Simulation summary

- NiPt in R-3m, spin-polarized, FM: PBEsol net magnetic moment μ 0.48 μB/atom [observed: Ni0.5Pt0.5 (alloy, Fm-3m): saturation moment per atom 0.22 μB (average moment per atom)]
- ZnAl in R-3m, +3% (0001) biaxial strain: PET-OMAD-S (machine-learned potential) (remark: without LO-TO splitting) top zone-centre optical mode 300 1/cm
- TiWCo4 in Pmma: PET-OMat-S (machine-learned potential) wavenumber of the lowest-lying optical phonon at the Brillouin zone centre (negative if imaginary) -69.80 1/cm
- NaInO2 in R-3m, +1.6% biaxial strain in the (0001) plane: SevenNet-0 (machine-learned potential) volume per atom 13.2 Å3/atom